Computed values

Rb2IrCl2Br4 [I4/mmm], fixed Cs2IrCl2Br4 cell
functional: r2SCAN
net magnetic moment: 0.1 μB/atom

Cd3Mg2Te5 [R3m], +1.6% biaxial strain in the (0001) plane
functional: r2SCAN
calculated band gap: 1.5 eV
experiment: Cd0.6Mg0.4Te (alloy, F-43m): band gap 2.35 eV (film, 5 K)

HfZrVSe6 [R3]
functional: MGGAC
density of states within about 0.2 eV of the Fermi level: 0.566 states/eV per atom
spin polarisation near the Fermi level: 79.93 %
largest spin moment on one atom: 1.602 μB

Sr<sub>2</sub>LaFe<sub>3</sub>O<sub>9</sub> [P-3m1, #164], (0001) biaxial strain, ε = +0.5%
functional: r2SCAN
strain normal to the (0001) plane: -0.267 %